Calculated properties

| formula | symmetry | case | functional | remark | V/N [Å³ per atom] | experiment |
|---|---|---|---|---|---|---|
| MnLi4Au | Cmmm | - | DFT (r2SCAN) | not the ground state | 15.9 | - |
| Mg-Pd-Sn compound MgPd₅Sn | P4/mmm, tetragonal | - | BLYP | - | 18.4 | - |
| Pd4AuCuSn2 | Pmmm | -1.5% biaxial strain in the (001) plane | DFT-PBEsol | - | 15.7 | - |
| HgSiSe | P3m1, trigonal | pressure: 2 GPa | DFT-PBEsol | - | 20.7 | - |
| Au₂GeTe₃ | Imm2, orthorhombic | - | DFT (LDA) | - | 30.1 | - |
| CsGeO₆Cl | P312, trigonal | -0.8% strain applied along the [112̄0] axis | DFT-PBEsol | - | 14.6 | - |
| CuMoO4-III | P-1 | +2% biaxial strain in the (001) plane | MACE-MPA-0 (machine-learned potential) | - | 12.0 | unstrained CuMoO4 (P-1): volume = 11.13 Å³/atom (diffraction) |
| K₂NbCl₂Br₄ | C2/m, monoclinic | pressure: 1 GPa | MACE-MPA-0 (machine-learned potential) | - | 30.3 | - |
| FeBiO4 | I41/a | at 6 GPa | DFT (r2SCAN) | - | 11.6 | - |
| C₃H₅N₉ | P1̄, triclinic | - | r2SCAN+D3(BJ) | - | 9.6 | volume = 9.92 Å³/atom (150 K, diffraction) |
| Fe₂AlB₂ MAB phase | - | (001) biaxial strain, ε = +0.8% | DFT-PBEsol | - | 9.0 | unstrained Fe2AlB2 (Cmmm): volume = 9.28 Å³/atom (diffraction) |
| scandium bismuth selenide ScBiSe₃ | P2₁/m, monoclinic | - | DFT (LDA) | - | 26.2 | - |